DFT results

| Compound | Symmetry | measured | Theory | Remark | Result |
|---|---|---|---|---|---|
| RbK2LiGe3Si | Pmn21, No. 31 | - | HSE06 | - | computed minimum direct band gap 2.03 eV; bandgap calculated with spin–orbit coupling (SOC) 1.73 eV |
| cobalt monosilicide | P21/c, No. 14 | CoSi (P213): formation enthalpy = -100 kJ/mol (298 K) | r2SCAN | - | formation enthalpy -0.5 eV per atom |
| SrCoSc2S6 | Pnma, No. 62 | - | r2SCAN | - | computed Eg 0.0 eV |
| CoAsO4 | I41md, No. 109 | - | r2SCAN+U | - | bulk modulus 246 GPa |
| K3Na2Hf3Ti4Te14 | P-3m1, No. 164 | - | r2SCAN | the magnetic order is undecided | highest magnetic moment on any atom 0.99 μB; magnetization 0.00 T; Fermi-level spin polarization magnitude 0.00 %; FM stabilisation energy against the most favourable competing order 0.0 meV per magnetic atom |
| In2WN2 | Pmm2 | - | r2SCAN | - | theoretical density 9.49 g/cc; E_coh per atom 4.72 eV per atom; Fermi-level density of states 0.19 per eV per atom |
| Ba3YN3 | P21/m, No. 11 | - | r2SCAN | - | theoretical density 5.48 g/cc; energy above the convex hull of competing phases 153 meV/atom; E_coh per atom 4.37 eV per atom |
| TiAlAs2 | Cmc21 | - | r2SCAN+rVV10 | - | highest magnetic moment on any atom 0.35 μB; magnetization 0.00 T; Fermi-level spin polarization magnitude 0.00 %; FM stabilisation energy against the most favourable competing order -11 meV per magnetic atom |
| FeScSb2O6 | P21/c, No. 14 | - | r2SCAN+U+rVV10 | - | theoretical density 5.38 g/cc; energy above the convex hull of competing phases 24 meV/atom |
| Zr6MnRu3Ga2O2 | Imm2, No. 44 | - | r2SCAN | - | highest magnetic moment on any atom 3.47 μB; magnetization 0.00 T; Fermi-level spin polarization magnitude 0.00 %; FM stabilisation energy against the most favourable competing order -31 meV per magnetic atom |
| TiTa2FeCoGeC3 | P4mm, No. 99 | - | PBEsol | - | magnetic moment 0.0 μB/atom |
| Al(NO3)2F | P4bm, No. 100 | - | r2SCAN+rVV10 | - | mean atomic volume 12 A^3/atom |
| cubic iron trifluoride | Pm-3m, No. 221 | - | r2SCAN+U | - | stabilisation energy of spiral magnetic order with respect to the lowest-energy collinear order 0.0 meV per magnetic atom; fraction of the spin-twist energy cost canceled by competing exchange interactions 10 %; spin-spiral turn angle between the closest neighbors that turn, measured from collinear alignment 0.00 deg; twist rate of the spin spiral 0 ° per nm |
| Sc(IO3)(SeO4) | P3, No. 143 | - | diffusion Monte Carlo on cohesion (with LDA's fixed nodes) | - | DMC cohesive energy 4.00 eV per atom |
| LiNiSiO4 | Pnma, No. 62 | - | r2SCAN+U | - | formation enthalpy -2.1 eV per atom |
| SnVO3F | C2/c | - | r2SCAN+rVV10 | - | highest magnetic moment on any atom 0.79 μB; magnetization 0.00 T; FM stabilisation energy against the most favourable competing order -1 meV per magnetic atom |
| Ca3Hf2Ge | P21/m, No. 11 | - | r2SCAN | - | formation enthalpy -0.3 eV per atom |
| calcium metavanadate | C2/m, No. 12 | - | r2SCAN+rVV10 | - | mean atomic volume 13 A^3/atom |
| BaAl2TeO6 | Pc, No. 7 | - | r2SCAN | - | magnetic moment 0.0 μB/atom |
| K2SiAs2 | Ibam, No. 72 | - | r2SCAN+rVV10 | - | magnetic moment 0.0 μB/atom |
| α-rhombohedral elemental boron | - | B (phase not stated): bulk modulus = 178 GPa (isothermal) | r2SCAN | - | bulk modulus 215 GPa |
| HfFeSi3 | Cmmm | - | r2SCAN | - | theoretical density 7.54 g/cc; energy above the convex hull of competing phases 161 meV/atom; E_coh per atom 5.36 eV per atom; Fermi-level density of states 0.35 per eV per atom |
| Sb(BF4)F4 | Cmcm | - | r2SCAN+rVV10 | - | theoretical density 3.69 g/cc; energy above the convex hull of competing phases 37 meV/atom; E_coh per atom 4.25 eV per atom |
| Li3Mg2Ni2IrO8 | Cmm2, No. 35 | - | r2SCAN+U | - | magnetic moment 0.0 μB/atom |
| AuSiNS | P21/c, No. 14 | - | r2SCAN+rVV10 | - | computed minimum direct band gap 2.35 eV |
| In12P10S3 | Cc, No. 9 | - | r2SCAN+rVV10 | - | mean atomic volume 26 A^3/atom |
| ZrV2S5 | P-1, No. 2 | - | r2SCAN+rVV10 | - | magnetic moment 0.0 μB/atom |
| ScIn2N3 | Pc | - | r2SCAN | - | magnetic moment 0.0 μB/atom |
| SbAsSe4 | P21, No. 4 | - | r2SCAN+rVV10 | - | mean atomic volume 27 A^3/atom |
| CoPd5CuGaS2 | I-4m2, No. 119 | - | r2SCAN | - | formation enthalpy -0.3 eV per atom |
| InGeSi | I41md, No. 109 | - | r2SCAN | - | magnetic moment 0.0 μB/atom |
| ZnCr2O4 | Fd-3m | bulk modulus = 183.1 GPa (spinel) | r2SCAN+U | - | bulk modulus 199 GPa |